First-principles data

compound  space group  system  functional  remark  result  lab value
LaZn5Ga2  Immm  Sn replacing Ga (SnGa), substitution level 1/8  GGA-PBEsol  -  ΔE_sub 0.5 eV  -
BaPtP2  P2/m  neutral P vacancy, 32-atom cell  r2SCAN+SOC  -  near-Fermi-level density of states (DOS, window half-width ≈ 0.4 eV) 0.163 states/eV per atom  -
CaZn2P2  P-3m1  neutral Ca on the Zn site (CaZn), 30-atom host supercell, chemical potentials taken from the elemental phases  WC  doubtful: it includes the strain energy of another functional's geometry  E_form -0.4 eV  -
MgCdSSe  Pm  (010) surface, 18.7 Å film  r²SCAN  -  surface energy σ 0.5 J m⁻²  -
Sc6Sn2Si  P31m  -  HSE  -  near-Fermi-level density of states (DOS, window half-width ≈ 0.4 eV) 0.798 states/eV per atom  -
Ag2Al6AsP3Te4  Fmm2  -  TPSS  doubtful: it includes the strain energy of another functional's geometry  ΔE_mix vs. P-4m2 AgAl3As2Te2 and P-4m2 AgAl3P2Te2 0.946 meV/atom  -
AuCu2Zn  Pmm2  (110)-oriented surface, 6.5 Å thin film  HSE12s  -  calculated band gap 0.0 eV  -
Sn5S8Se2  P-3m1  Bi substituting for Sn (site 1 of 3), 1 in 15  r2SCAN+D3(BJ)  doubtful  calculated largest gap near E_F 0.815 eV  undoped SnS1.6Se0.4 (alloy, P-3m1): optical gap = 1.9 eV (300 K, piezoreflectance)
Ba2Pd4ZnIn3  C222  -  r²SCAN  -  near-Fermi-level density of states (DOS, window half-width ≈ 0.4 eV) 0.494 states/eV per atom  -
CuO  P4_2/mmc  Ge replacing O (GeO), doped with 25% germanium  DFT-LDA  -  near-Fermi-level density of states (DOS, window half-width ≈ 0.4 eV) 0.135 states/eV per atom  -
InHS  P-1  Sb replacing S (SbS), substitution level 1/8  TM  -  total magnetic moment per cell 1 Bohr magnetons; largest local magnetic moment (spin contribution) 0.177 Bohr magnetons  -
Hf6CN2  P-31m  (11-20) surface, 5.6 Å film  vdW-DF3-opt2  -  near-Fermi-level density of states (DOS, window half-width ≈ 0.2 eV) 1.132 states/eV per atom  -